In the lab, Cu2PbO2 (C2/c) shows a band gap of 1.7 eV (powder, optical measurement). When Cu2PbO2 in C2/c, No. 15 (using the r²SCAN-relaxed structure) is calculated with HISS, the calculated band gap is 2.1 eV.
Measurements on Sn2ZnNa2S6 (Fdd2) find a band gap of 2.71 eV (orthorhombic). We ran HSE06 with spin-orbit coupling on Sn2ZnNa2S6 in Fdd2, No. 43 (based on the r²SCAN-rVV10 crystal structure) and found that its calculated least direct gap is 2.82 eV.
We ran r2SCANh on FeDyO3 in Pnma, No. 62 (remark: 4f moments left out) and found that its spin moment of Fe is 3.93 μB.
When Heusler AlZrPd2 is calculated with PET-OMat (a learned potential that was trained on PBE), at its own relaxed structure and not DFT's, the formation energy is -0.8 eV/atom.